Calculated properties

r²SCAN+D3(BJ) gives As substituting for S (site 1 of 8) in Hf2ZrNbS8 (P3m1) (1 in 24) a lattice constant a of 3.584 Å, a lattice constant c of 23.26 Å, a mean distance from the doped site to its 3 nearest neighbours of 2.665 Å and a change in volume per atom of -0.554 %.
HSEsol gives the (001) surface of Ti4NiAl7 (Immm) (18.0 Å film) a work function of 4.3 eV.
r²SCAN+SOC predicts that BIr6Sc2 (Fm-3m) has a volume of 14 Å³/atom.
r²SCAN predicts that Ag2S6TeV3 (P-62m) has a lattice constant a of 5.531 Å, a lattice constant c of 8.043 Å, a density of 5.366 g/cm³, a mean distance to the nearest neighbour of 2.400 Å and a shortest distance between two atoms of 2.338 Å. Measurements on it find a = 5.535, c = 8.025 Å (293 K, X-ray diffraction).
r²SCAN+rVV10 predicts that the (100) surface of Cu2ZnO3 (Pmmn) (5.9 Å film) has a work function of 4.6 eV.
r²SCAN+rVV10 predicts that L21 Cu2InMn(110) (8.6 Å film) has a density of states within about 0.2 eV of the Fermi level of 0.445 states/eV per atom and a largest spin moment on one atom of 4.336 μB.
HSE06 predicts that distrontium silicate(010) (Fddd) (5.1 Å film) has an electron affinity of 2.0 eV.
SevenNet-l3i5 (machine-learned potential) gives In3AsSSe2 (Pmn21) (remark: without LO-TO splitting) a highest zone-center phonon of 273 cm-1.
HSE06 gives C6Hf2Nb3Ti(100) (C2/m) (4.8 Å film) (remark: doubtful: it includes the strain energy of another functional's geometry) a surface energy of 3.8 J/m2.
PBEsol predicts that a substitutional zinc impurity at the aluminum site (Zn_Al) (next to 4 Co and 4 Ni) in Al2CoNi3 (P4mm) (1 in 8) (remark: doubtful) has a net spin moment of the cell of 4.484 μB.
r²SCAN gives the (100) surface of MgAuZn2 (I-4m2) (8.1 Å film) (remark: doubtful) a density of states within about 0.2 eV of the Fermi level of 0.285 states/eV per atom.
PBEsol gives BiNiSn (R-3m) (remark: without LO-TO splitting) a highest zone-center phonon of 205 cm-1.
HSE06 gives AlCo5(10-10) (P-62m) (7.4 Å film) a calculated band gap of 0.0 eV.
HSE12s predicts that SrYZn2Ga2 (C2/m) has a density of states within about 0.4 eV of the Fermi level of 0.327 states/eV per atom.
PBEsol predicts that the (010) surface of ScHfAu4 (C2/m) (3.5 Å film) has a work function of 4.2 eV.
SCAN gives Ag3PSe4 (Pmn2_1) (remark: doubtful: it includes the strain energy of another functional's geometry) a formation energy of -0.1 eV/atom.
PBEsol gives Hf4AgAu3Cu16 (P-43m) a calculated band gap of 0.0 eV.
vdW-DF3-opt2 predicts that neutral antisite zirconium on the titanium sublattice (Zr_Ti) in Ge2Te2TiZr (P4mm) (24-atom cell) has a calculated gap between filled and empty levels of 0.000 eV.
PBEsol gives AuBrCa2O2(11-20) (R-3m) (3.8 Å film) an ionization potential of 4.4 eV.
LDA gives CuLaNiY (Amm2) (remark: doubtful: it includes the strain energy of another functional's geometry) a formation energy of -0.2 eV/atom.
mBEEF gives a substitutional boron impurity at the silicon site (B_Si) in CdN2Si (I-42d) (1 in 8) (remark: doubtful: it includes the strain energy of another functional's geometry) a substitution energy of 3.7 eV.
r²SCAN predicts that BaOSb2Sr3(100) (I4mm) (12.4 Å film) has a surface energy of 0.8 J/m2.
r²SCAN gives the (110) surface of MgPtIn (F-43m) (8.9 Å film) a mean distance to the nearest neighbour of 2.669 Å, a distance between the film's outermost nuclei of 6.763 Å and a shortest distance between two atoms of 2.651 Å.
PBEsol gives silicon mononitride (Pnnm) a calculated band gap of 1.5 eV.
HSEsol gives AlAu2Sr2(100) (Fdd2) (10.8 Å film) a density of states within about 0.2 eV of the Fermi level of 0.387 states/eV per atom.
BEEF-vdW gives the (11-20) surface of NiAgAl3 (R3m) (7.1 Å film) a work function of 4.3 eV.
PBEsol gives AsCu5Pt6(001) (Immm) (5.9 Å film) (remark: doubtful) a density of states within about 0.2 eV of the Fermi level of 0.578 states/eV per atom.
PBEsol predicts that neutral antisite silicon on the aluminum sublattice (Si_Al) (4-fold site) in Al3Pt4SiSr2 (C222) (30-atom cell, from the pure elements) has a formation energy of 0.1 eV.
OFR2 predicts that Se4Ti3 (C2/m) has a density of states within about 0.2 eV of the Fermi level of 0.874 states/eV per atom.
r²SCAN gives a substitutional nickel impurity at the silver site (Ni_Ag) in AgAuZr6 (Pm-3) (1 in 4) a substitution energy of -0.1 eV.
PET-MAD-S 1.6 (machine-learned potential) predicts that PPd6Sb2 (P-62m) has a lowest optical phonon at the zone centre (negative if imaginary) of 71.67 cm⁻¹.
HSE06 predicts that Cd3Mg2S3Se2 (Imm2) has a calculated band gap of 2.3 eV.